Calculated properties

BaCuAgSnGe (#44) | PET-OMAD-S (machine-learned potential) | atomic volume: 22.8 Å^3/atom
Co₅Al₄Si (#123) | MACE-MPA-0 (machine-learned potential) | atomic volume: 11.3 Å^3/atom
SrMg4AsP7 (P1) | DFT (PBEsol) | hole conductivity effective mass (directional harmonic mean): 0.568 m_0 | G_Hill: 37.77 GPa | VRH Young's modulus: 93.54 GPa | highest zone-center phonon frequency of the computed cell: 508.5 cm^-1 | energy relative to the composition-weighted average of Sr₅AsP₇ and Mg₅AsP₇ in their Cm forms: 6.568 meV atom⁻¹ | Poisson's ratio (Hill): 0.238
BiAlF₆ (#148), at the lattice parameters of BiGaF₆ | DFT (r2SCAN) | lowest q = 0 optical phonon frequency ν_opt (minus sign if imaginary): 110.4 cm^-1 | mean clamped-ion dielectric constant: 2.347 | long-wavelength refractive index n_∞ averaged over polarisation directions: 1.532 | optical anisotropy Δn (n_e − n_o): 0.019
TaNi5 (Cmmm), -0.75% biaxial strain in the (001) plane | HISS | calculated E_g: 0.00 eV
FeAl (#221) | DFT (PBEsol) | atomic volume: 11.5 Å^3/atom; vs observed: volume 12.32 Å³/atom (diffraction)
SrAgBi (#186), at the lattice parameters of CaAgBi | hybrid DFT (HSE06) | calculated E_g: 0.43 eV
Ru₅Co (#123) | DFT (PBEsol) | N(E) within ~0.4 eV of E_F: 1.181 states/eV per atom | highest zone-center phonon frequency of the computed cell: 250.2 cm^-1
NaCa₂SbO (#123) | DFT (PBEsol) | ΔH_f: -1.68 eV/atom
HfTiCu (#107), +3% strain along the [100] axis, no transverse cell relaxation | DFT (r2SCAN) | N(E) within ~0.2 eV of E_F: 0.511 states/eV per atom | average Fermi velocity: 3.393 10⁵ m/s | E_strain: 9.079 meV atom⁻¹ | longitudinal stress in uniaxial tension (+) or compression (−): 5.644 GPa
Ti₃Cu (#223) | DFT (PBEsol) | N(E) within ~0.2 eV of E_F: 1.243 states/eV per atom | G_Hill: 58.68 GPa | VRH Young's modulus: 153.7 GPa | elastic constant C11: 237.9 GPa | elastic constant C12: 83.04 GPa | elastic constant C44: 48.67 GPa
TiSi₂C₃ (#156) | DFT (PBEsol) | ΔH_f: -0.14 eV/atom